DFT results

dithiobiurea (C$_2$H$_6$N$_4$S$_2$) (space group P2$_1$/c) was studied in HSE06+D3, where its V/N equals 10.7 A^3/atom.

Within PET-OMat-S (machine-learned potential), BaGdS$_2$ (space group R$\bar{3}$m) is found to have a wavenumber of the lowest-lying optical phonon at the Brillouin zone centre (negative if imaginary) of 85.39 cm^-1.

Within r²SCAN, LaZnGa$_3$ (space group I$\bar{4}$m2) (+1.8% shear strain between [100] and [001]) is found to have an average nearest-neighbor distance of 2.668 Å and a maximum distance from La to its first-shell neighbors of 3.492 Å.

Within r2SCAN+rVV10, carbon diselenide (CSe$_2$) (space group Pa$\bar{3}$) (remark: doubtful: the result may have an error that comes from the set-up or the analysis) is found to have an effective mass of electrons of 2.18 m0.

Within DSH, yttrium(III) chloride (YCl$_3$) (space group Pmmn) is found to have a computed energy gap of 6.74 eV.

hafnium(IV) selenide (HfSe$_2$) (space group R$\bar{3}$m) was studied in MS-PBEl, where its computed energy gap equals 0.55 eV. Experimentally, HfSe2 (P-3m1) has a band gap of 1.1 eV.

InGaMgO$_4$ (space group R3m) (+1.6% biaxial strain in the (0001) plane) was studied in r²SCAN, where its cell length a equals 3.396 Å, its unit-cell parameter c equals 24.92 Å, its ρ$_{calc}$ equals 5.460 g/cm^3, its average nearest-neighbor distance equals 1.988 Å, its minimum first-shell coordination distance d$_{min}$ of O equals 1.913 Å and its maximum distance from O to its first-shell neighbors equals 2.202 Å.

Hf$_4$SnS$_3$Se$_7$ (space group P3m1) (+1.6% uniaxial strain along [1-100]) was studied in LAK, where its computed smallest valence-to-conduction band gap at the same k-point equals 1.496 eV.

Pt3Cu5 (space group P4mm) was studied in SevenNet-l3i5 (machine-learned potential), where its bulk modulus K equals 190 GPa.

monoclinic Ca₂O₆RuSb (space group C2/m) (at the lattice parameters of Ca₂RuBiO₆) was studied in MS-PBEl, where its max. atomic spin moment m$_s$ equals 0.824 μB.

ilmenite-type LN (space group R$\bar{3}$) (+5.4% shear strain between [1-100] and [0001]) was studied in HSE, where its computed energy gap equals 5.58 eV. Experiment gives unstrained LiNbO3 (R3c) a band gap of 4.0 eV (approximate).

CaGa$_4$O$_7$ (space group C2/c) (+4.5% shear strain between [100] and [010]) was studied in MS-B86bl (remark: doubtful: the cell may not be fully relaxed), where its computed smallest valence-to-conduction band gap at the same k-point equals 3.091 eV.